First-principles data

* Sr2SnO4 (space group Pbam), Ge substituting for Sn, 1 in 4: HSE06 calculated maximum bandgap in the neighbourhood of the Fermi energy 3.954 eV, calculated HOMO-LUMO gap 3.954 eV [experimental value: undoped Sr2SnO4 (Cmce): optical gap 4.6 eV (roughly, at an unstated temperature, by optical absorption)]
* AgInIrMg (space group F-43m, No. 216), (110) slab, 9.1-Å-thick slab: v2-sregTM electronic DOS in a window of about ±0.2 eV centered on the Fermi energy 0.390 states/eV per atom